Simulation summary

A Pb-for-Al substitution in WZ aluminium arsenide (Pb doping level: 12.5%) was studied in DFT (LDA), where its lattice parameter along the a axis equals 4.050 angstrom, its lattice parameter c equals 6.626 angstrom, its average distance from the dopant site to its 4 nearest neighbors equals 2.718 angstrom and its change in cell volume per atom equals 4.666 %.
Ta2PdS6 [C2/m] was studied in PBE+D3(BJ), where its lattice parameter along the a axis equals 11.57 angstrom, its length of lattice vector b equals 3.249 angstrom, its lattice parameter c equals 9.845 angstrom, its theoretical density equals 6.528 g/cm3, its mean nearest-neighbor separation equals 2.404 angstrom and its β (conventional cell) equals 114.7 degrees. Measurements on it find a = 11.787, b = 3.272, c = 9.971 Å (diffraction, on the paper's own axes).